PtSeTe (space group P3m1) (0.5 GPa) was studied in r2SCAN+rVV10, where its volume equals 22 Å³ per atom. Within r2SCAN, In2Al3Sb2As3 (space group R3m) is found to have a volume of 28 Å³ per atom. Within LDA, MgCdTe2 (space group P3m1) (-1.5% [11-20] uniaxial strain) is found to have an energy relative to the unstrained cell of 0.922 meV/atom and a uniaxial stress, positive in tension of -0.580 GPa. Within r2SCAN, Fe5Co3Pt2 (space group P4/mmm) is found to have a magnetic moment of 2.2 μB per atom. Within TPSS, Mn2Fe4CdGe (space group R-3m) is found to have a density of states within about 0.2 eV of the Fermi level of 1.246 states/eV per atom, a spin polarisation near the Fermi level of -7.98 % and a largest spin moment on one atom of 2.008 μB. Within LDA, Ag3Al5 (space group Amm2) is found to have a theoretical band gap of 0.0 eV. Sc2InAl3Mg3O12 (space group Cm) (+0.5% equibiaxial strain in (001)) was studied in r2SCAN, where its lattice constant a equals 5.667 Å, its lattice constant b equals 9.816 Å, its lattice constant c equals 8.489 Å, its density equals 3.971 g/cm³, its mean distance to the nearest neighbour equals 1.931 Å and its shortest distance from O to its first shell of neighbours equals 1.840 Å. TaNbW2 (space group F-43m) (12 GPa) was studied in PBE, where its volume equals 16 Å³ per atom. GeSiO4 (space group P321) was studied in CHGNet 0.3.0 (machine-learned potential), where its volume equals 17 Å³ per atom. Within PBEsol, wurtzite GaP (space group P63mc) is found to have a volume of 20 Å³ per atom. As measured, GaP (F-43m) has a volume of 20.24 Å³/atom (diffraction). InP (+1% equibiaxial strain in (001)) was studied in PBE, where its energy relative to the unstrained cell equals 1.368 meV/atom and its mean in-plane stress, positive in tension equals 0.827 GPa. GaAl2P3 (space group Cmc21) (Cmc21 ordering, 44% unlike pairs) was studied in MACE-MPA-0 (machine-learned potential), where its volume equals 21 Å³ per atom.